Computed values

Crystal & Space group & System & experiment & Method & Remark & Result \\
\hline
LiAlSiTe4 & I-4, tetragonal & - & - & derived from HSE06, and from the study of doping limits (r2SCAN+rVV10, against HSE06's band edges) & - & width of the Fermi-level window between the doping limits 0.82 eV \\
vanadium(IV) sulfide & P-62c, hexagonal & - & - & DFT-HSE06 & - & calculated band gap Eg 0.86 eV \\
Mn6SnO8 & Fm-3m, cubic & - & - & DFT-HSE06 & - & calculated band gap Eg 2.92 eV \\
Ga2Ti3O8 & R-3m, rhombohedral & (10-14)-oriented surface & - & DFT-r2SCAN & - & electron work function 4.86 eV \\
aluminum(III) oxide & R-3, rhombohedral & - & Al2O3 (phase not stated): band gap = 8.8 eV (approximate) & DFT-HSE06 & - & calculated band gap Eg 7.32 eV \\
Tb2OSeF2 & P63/m, hexagonal & (10-11)-oriented surface & - & DFT-r2SCAN & - & r2SCAN molecular adsorption energy of H2 -0.17 eV \\
corundum-type Mg4Nb2O9 & - & - & - & DFT-r2SCAN & - & calculated density 4.41 g/cm3; ΔE vs. competing phases -15 meV atom⁻¹; energy of cohesion 6.01 eV atom⁻¹ \\
defect chalcopyrite cadmium aluminum selenide & - & - & band gap = 3.08 eV (13 K, optical energy gap) & DFT-HSE06 & - & calculated band gap Eg 3.09 eV \\
ordered Cs1.5K0.5WS4 & Pbcn, orthorhombic & - & - & HSE06+D3 & - & calculated minimum direct band gap 2.92 eV; calculated band-gap energy (incl. SOC) 2.91 eV; calculated density 4.07 g/cm3; ΔE vs. competing phases 10 meV atom⁻¹ \\
InAlTe2 & C2/c & - & - & r2SCAN+rVV10 & - & calculated band gap Eg 0.49 eV \\
RbH2S3 & C2, monoclinic & - & - & r2SCAN+rVV10 & - & atomic volume 23.6 Å³ per atom \\
rhombohedral perovskite BiAlO3 & - & - & density = 8.201 g/cm³ (perovskite, from unit-cell volume) & r2SCAN+rVV10 & - & calculated density 8.58 g/cm3; ΔE vs. competing phases 30 meV atom⁻¹; energy of cohesion 5.31 eV atom⁻¹ \\
Ir6BeGa4Al & P4mm, tetragonal & - & - & DFT (LDA) & - & incompressibility 267 GPa \\
thallous tungstate & C2, monoclinic & (001)-oriented surface, another cut & - & r2SCAN+rVV10 & may be polar & γ_surf 0.47 J/m² \\
Ac2Ni2Ga & Immm, orthorhombic & (010)-oriented surface, no spin & - & DFT-r2SCAN & - & γ_surf 0.75 J/m² \\
OsIn2Ga & P42/mnm, tetragonal & - & - & r2SCAN+rVV10 & - & net magnetic moment μ 0.00 μB/atom \\
ordered Cs2Li2CuGaSe2.5S1.5 & P2, monoclinic & - & - & DFT-r2SCAN & - & atomic volume 25.1 Å³ per atom \\
CoCdGe & P4/nmm, tetragonal & - & - & DFT-r2SCAN & - & heat of formation 0.07 eV atom⁻¹ \\
GeSeCl2 & Pna21, orthorhombic & (001)-oriented surface & - & DFT-r2SCAN & - & γ_surf 0.03 J/m² \\
alpha-copper diarsenate & - & - & - & r2SCAN+U & - & maximum atomic magnetic moment μ_max 0.75 Bohr magnetons; μ0M 0.00 T; energy of the lowest non-ferromagnetic order relative to the ferromagnetic state -16 meV per magnetic atom \\
ScGaO3 & Pnma & - & - & r2SCAN+rVV10 & - & modulus of rigidity 70 GPa; Young's modulus 184 GPa \\
MnP-type platinum monogermanide & Pnma, orthorhombic & (011)-oriented surface, slab: large & - & DFT-r2SCAN & - & ΔE_H* (r2SCAN) -0.25 eV; CO adsorption energy (r2SCAN) -0.68 eV; r2SCAN adsorption energy of H relative to that of CO 0.44 eV \\
FeNi6Al & Fm-3m, cubic & - & - & DFT-r2SCAN & - & calculated density 8.26 g/cm3; ΔE vs. competing phases 12 meV atom⁻¹; energy of cohesion 4.79 eV atom⁻¹; density of states at the Fermi energy 0.45 per eV per atom \\
Zn3RuW4O16 & P2/c, monoclinic & - & - & r2SCAN+U & - & heat of formation -1.98 eV atom⁻¹ \\
Pt3Be & Pm-3m, cubic & - & - & DFT-r2SCAN & - & calculated density 17.79 g/cm3; ΔE vs. competing phases 169 meV atom⁻¹; energy of cohesion 5.48 eV atom⁻¹; density of states at the Fermi energy 0.71 per eV per atom \\
Ca4Ti3O10 & P21/c, monoclinic & - & Ca4Ti3O10 (orthorhombic, Pbca): formation enthalpy = -3.4579 eV/atom (298 K) & DFT-HSE06 & - & heat of formation -3.24 eV atom⁻¹ \\
MnFe4Ga & P-1, triclinic & (01-2)-oriented surface & - & DFT-r2SCAN & - & γ_surf 2.15 J/m² \\
Nb5Pb2Te2 & I4/mmm, tetragonal & - & - & r2SCAN+rVV10 & - & modulus of rigidity 21 GPa; Young's modulus 56 GPa \\
LiSbS2 & Pnma & - & - & r2SCAN+D4 & - & heat of formation -0.79 eV atom⁻¹ \\
Tl2Ba5Mn5(SO4)12 & P1 & - & - & r2SCAN+U & - & calculated band gap Eg 1.89 eV \\
CuBe2GaTe4 & I-42m, tetragonal & - & - & r2SCAN+rVV10 & - & net magnetic moment μ 0.00 μB/atom \\
YAlSi2 & P-3m1, trigonal & (01-12)-oriented surface & - & DFT-r2SCAN & - & γ_surf 0.78 J/m² \\